{"compound": "ordered Ga0.75Al0.25As", "space_group": "R3m", "system": "(11-20) facet, 6.0 Å film", "method": "r2SCAN", "calculated band gap [eV]": 0.44, "experiment": "Ga0.75Al0.25As (alloy, F-43m): band gap 1.81 eV (film, 300 K, direct, reflectivity)"}
{"compound": "ordered Hf0.5Zr0.5TaNbVC4", "space_group": "R3m", "method": "SevenNet-0 (machine-learned potential)", "volume [Å³/atom]": 11.1}
{"compound": "Mg3Li2Au", "space_group": "P-3m1", "system": "(10-10) facet, 12.0 Å film", "method": "PBE", "calculated band gap [eV]": 0.00}
{"compound": "cubic CdTe", "system": "(110) facet, 11.5 Å film", "method": "PBE", "CBM depth below vacuum [eV]": 3.81, "experiment": "CdTe (F-43m): electron affinity 4.28 eV (p-type)"}
{"compound": "pyrite-type NiS2", "space_group": "Pa-3", "system": "Sn substituting for Ni, 12.5% Sn", "method": "PBEsol", "unit-cell parameter a [Å]": 5.633, "mean dopant–neighbour distance over the 6 closest atoms [Å]": 2.606, "relative change in mean atomic volume [%]": 6.235}
{"compound": "TiNiSi2", "space_group": "Pmmn", "system": "(100) surface, 5.8 Å film", "method": "LDA", "average DOS within approximately ±0.2 eV of the Fermi level [states/eV per atom]": 0.558}
{"compound": "InGaO3", "space_group": "R32", "method": "SevenNet-l3i5 (machine-learned potential)", "volume [Å³/atom]": 11.6, "experiment": "InGaO3 (P63/mmc): volume 11.42 Å³/atom (diffraction)"}
{"compound": "Al2NP", "space_group": "R3m", "method": "PBE", "remark": "without LO-TO splitting", "highest-frequency Γ mode without LO–TO splitting [cm^-1]": 632}